Q: What does PBEsol give for TiNb2Ru3 (P4/mmm, tetragonal)?
A: The DOS within ~0.2 eV of EF is 0.939 states/eV per atom, the arithmetic mean of the Voigt and Reuss shear moduli is 76.65 GPa, the polycrystalline Young's modulus (Hill) is 208.5 GPa, the C11 is 358.8 GPa, the C12 is 172.6 GPa and the C13 is 211.9 GPa.

Task: estimate the PBE result for rock-salt TiC (Fm-3m).
Answer: DOS within ~0.2 eV of EF 0.150 states/eV per atom

Q: What does r²SCAN give for NbRuPtCu (P4mm, tetragonal) (in the NbRuPtAl lattice)?
A: The DOS within ~0.2 eV of EF is 0.693 states/eV per atom and the mean magnitude of the group velocity on the Fermi surface is 4.342 10⁵ m/s.

Q: What does r²SCAN give for Cu (Fm-3m) (-0.8% biaxial strain in the (001) plane)?
A: The DOS within ~0.2 eV of EF is 0.285 states/eV per atom, the mean magnitude of the group velocity on the Fermi surface is 11.40 10⁵ m/s, the directionally averaged bare plasma frequency is 9.298 eV, the ħω_p,ab is 9.295 eV, the intraband plasma frequency ωp (E ∥ c) is 9.304 eV and the direction-averaged ρλ is 6.537 10⁻¹⁶ Ω m².
When unstrained Cu (Fm-3m) is measured, the plasma energy is 8.8 eV (by fitting optical data) and the plasma energy is 8.76 eV (Drude fit to optical data).